NaZnP in P63/mmc | r²SCAN+rVV10 | ρ 3.38 g/cm3 | energy relative to competing phases -106 meV atom⁻¹ | cohesive energy 2.66 eV atom⁻¹
SiPN3 in Pna2_1, #33 | r²SCAN+rVV10 | ρ 3.01 g/cm3 | cohesive energy 5.41 eV atom⁻¹
elpasolite K2NaAlH6 | r²SCANh | enthalpy of formation -0.35 eV atom⁻¹
RbCuCl3 (rubidium copper trichloride) in Pbcn, #60 | r²SCAN | ρ 3.27 g/cm3 | energy relative to competing phases -7 meV atom⁻¹ | cohesive energy 3.08 eV atom⁻¹
AgPdMoCl6 in P21212, transition: Néel | r²SCAN+U+rVV10 fit to orders, Monte Carlo | Néel temperature T_N from a fit to the energies of magnetic orderings 342 K
NaFeWO5 in P212121 | r²SCAN+rVV10 | cell volume per atom 13.3 Å³ per atom
TlSO3F in P-1, #2 | rev-vdW-DF2 | enthalpy of formation -1.50 eV atom⁻¹
LiLuPb in P6_3/mmc, #194 | r²SCAN | modulus of rigidity 47 GPa | Young's modulus 110 GPa
Mn3O2S in C222_1, #20 | GGA-PBE | magnetic moment per atom 0.00 μB/atom
CuReN2 in P-6m2, #187 | r²SCAN | cell volume per atom 10.7 Å³ per atom
AlCr2SeCl7 in Cm, #8, double counting: following, kelvin: 600 | PBEsol+DMFT at 600 K, paramagnetic | PM-phase electronic gap within DMFT 1.9 eV | maximum single-axis long-lived local moment of the paramagnetic phase from DMFT 3.1 μ_B | largest equal-time local moment along one axis in DMFT 3.30 μ_B
NbSe2Br2 in C2/m, #12 | r²SCAN+rVV10 | cell volume per atom 25.7 Å³ per atom [experiment: volume 25.58 Å³/atom (293 K, diffraction)]